First-principles data

Cr2NbO6 (C2/m) / r²SCAN+U (remark: the magnetic order is undecided) / largest atomic moment: 2.18 μB / magnetisation: 0.00 T / lead of parallel spins over the best other order: -1 meV per magnetic atom
NpAlB<sub>4</sub> (#55) / r2SCAN (remark: the magnetic order is undecided) / largest atomic moment: 3.09 μB / magnetisation: 0.00 T / size of the spin polarisation at Fermi level: 0.0 % / lead of parallel spins over the best other order: -24 meV per magnetic atom
ThMn<sub>2</sub>Be<sub>2</sub> (#139) / r2SCAN / largest atomic moment: 3.57 μB / magnetisation: 0.00 T / size of the spin polarisation at Fermi level: 0.0 % / lead of parallel spins over the best other order: -62 meV per magnetic atom
MnCo<sub>2</sub>RhP<sub>2</sub> (#31) / PBE / largest atomic moment: 2.92 μB / magnetisation: 0.65 T / size of the spin polarisation at Fermi level: 54 % / lead of parallel spins over the best other order: 140 meV per magnetic atom
BaSrMn<sub>4</sub>As<sub>4</sub> (#123) / r2SCAN / largest atomic moment: 3.91 μB / magnetisation: 0.00 T / lead of parallel spins over the best other order: -445 meV per magnetic atom
MnPtCl<sub>6</sub> (#225) / r2SCAN / largest atomic moment: 4.21 μB / magnetisation: 0.00 T / lead of parallel spins over the best other order: -49 meV per magnetic atom
Ta2VGe6 (C222) / r2SCAN / largest atomic moment: 0.85 μB / magnetisation: 0.00 T / size of the spin polarisation at Fermi level: 0.0 % / lead of parallel spins over the best other order: -15 meV per magnetic atom
KNb<sub>3</sub>Se<sub>6</sub> (#182) / r2SCAN / largest atomic moment: 0.41 μB / magnetisation: 0.00 T / size of the spin polarisation at Fermi level: 0.0 % / lead of parallel spins over the best other order: 0.0 meV per magnetic atom
ScFe<sub>4</sub>Ga<sub>8</sub> (#139) / r2SCAN / largest atomic moment: 2.27 μB / magnetisation: 0.51 T / size of the spin polarisation at Fermi level: 35 % / lead of parallel spins over the best other order: 15 meV per magnetic atom
LiMnP2O7 (P21) / r²SCAN+U / largest atomic moment: 3.36 μB / magnetisation: 0.36 T / lead of parallel spins over the best other order: 2 meV per magnetic atom
Ag<sub>3</sub>Cu<sub>4</sub>F<sub>12</sub> (#107) / r2SCAN (remark: the magnetic order is undecided) / largest atomic moment: 0.97 μB / magnetisation: 0.03 T / size of the spin polarisation at Fermi level: 6 % / lead of parallel spins over the best other order: -20 meV per magnetic atom
Na<sub>2</sub>Ni(SeO<sub>4</sub>)<sub>2</sub>·2H<sub>2</sub>O (#2) / r²SCAN+U+rVV10 / largest atomic moment: 1.72 μB / magnetisation: 0.00 T / lead of parallel spins over the best other order: -1 meV per magnetic atom
CsCrF<sub>3</sub> (#152) / r²SCAN+U / largest atomic moment: 3.09 μB / magnetisation: 0.56 T / lead of parallel spins over the best other order: 8 meV per magnetic atom
Ba<sub>2</sub>SrCu<sub>3</sub>O<sub>6</sub> (#12) / r2SCAN / largest atomic moment: 0.57 μB / magnetisation: 0.00 T / lead of parallel spins over the best other order: -75 meV per magnetic atom
CoPd<sub>2</sub>F<sub>6</sub> (#136) / r²SCAN+U / largest atomic moment: 2.61 μB / magnetisation: 0.00 T / lead of parallel spins over the best other order: -55.7 meV per magnetic atom
Sr2Mn3As2O2 (I4/mmm) / r2SCAN / largest atomic moment: 3.87 μB / magnetisation: 0.00 T / size of the spin polarisation at Fermi level: 0.0 % / lead of parallel spins over the best other order: -306 meV per magnetic atom; vs experiment: ordered moment = 3.4 μB (for Mn in the Mn₂As₂ layers, at 4 K, by neutron diffraction)
MnFe<sub>6</sub>InH<sub>2</sub> (#225) / r2SCAN / largest atomic moment: 4.16 μB / magnetisation: 1.09 T / size of the spin polarisation at Fermi level: 22 % / lead of parallel spins over the best other order: -4 meV per magnetic atom
CrMoO<sub>4</sub> (#65) / r²SCAN+U / largest atomic moment: 2.43 μB / magnetisation: 0.73 T / lead of parallel spins over the best other order: 23 meV per magnetic atom
Ca<sub>2</sub>FeN<sub>2</sub> (#72) / r2SCAN / largest atomic moment: 3.07 μB / magnetisation: 0.00 T / lead of parallel spins over the best other order: -7.3 meV per magnetic atom
Y3FeCd3Sb2 (P-62m) / PBE / largest atomic moment: 2.41 μB / magnetisation: 0.00 T / size of the spin polarisation at Fermi level: 0.0 % / lead of parallel spins over the best other order: -168 meV per magnetic atom
Ba<sub>2</sub>Cu<sub>2</sub>O<sub>5</sub> (#47) / r2SCAN (remark: the magnetic order is undecided) / largest atomic moment: 0.17 μB / magnetisation: 0.06 T / size of the spin polarisation at Fermi level: 58 % / lead of parallel spins over the best other order: 2.9 meV per magnetic atom
GdRhO<sub>3</sub> (#63) / r2SCAN (remark: the magnetic order is undecided) / largest atomic moment: 6.84 μB / magnetisation: 0.00 T / lead of parallel spins over the best other order: 0.0 meV per magnetic atom
NaMnSbO<sub>4</sub> (#129) / r²SCAN+U / largest atomic moment: 4.11 μB / magnetisation: 0.00 T / lead of parallel spins over the best other order: -119 meV per magnetic atom
MnCrSe<sub>2</sub> (#58) / r2SCAN (remark: the magnetic order is undecided) / largest atomic moment: 4.36 μB / magnetisation: 0.15 T / size of the spin polarisation at Fermi level: 100 % / lead of parallel spins over the best other order: -83 meV per magnetic atom
WMoI<sub>2</sub>Br<sub>4</sub> (#51) / r²SCAN+U / largest atomic moment: 2.29 μB / magnetisation: 0.00 T / lead of parallel spins over the best other order: -130 meV per magnetic atom
Mg<sub>2</sub>SiN<sub>3</sub> (#36) / r2SCAN / largest atomic moment: 0.29 μB / magnetisation: 0.17 T / size of the spin polarisation at Fermi level: 98 % / lead of parallel spins over the best other order: 16 meV per magnetic atom
CdReF<sub>6</sub> (#148) / r2SCAN / largest atomic moment: 1.49 μB / magnetisation: 0.00 T / lead of parallel spins over the best other order: -1 meV per magnetic atom
Pu(OH)<sub>3</sub> (#173) / r²SCAN+rVV10 (remark: the magnetic order is undecided) / largest atomic moment: 4.51 μB / magnetisation: 0.89 T / lead of parallel spins over the best other order: 0.0 meV per magnetic atom
LiMgFeF6 (R3) / r²SCAN+U / largest atomic moment: 4.08 μB / magnetisation: 0.00 T / lead of parallel spins over the best other order: -0.6 meV per magnetic atom
MnFeF5 (C2) / r²SCAN+U / largest atomic moment: 4.07 μB / magnetisation: 0.00 T / lead of parallel spins over the best other order: -97 meV per magnetic atom
Co<sub>3</sub>O<sub>2</sub>(BO<sub>3</sub>) (#10) / r²SCAN+U (remark: the magnetic order is undecided) / largest atomic moment: 2.59 μB / magnetisation: 0.00 T; vs experiment: Co3O2(BO3) (Pbam): ordered moment = 3.8 μB (for Co, the largest of four cobalt sites, at a low temperature, by neutron diffraction)
SrCrC<sub>3</sub>I<sub>4</sub> (#12) / r²SCAN+rVV10 / largest atomic moment: 3.76 μB / magnetisation: 0.00 T / lead of parallel spins over the best other order: -4 meV per magnetic atom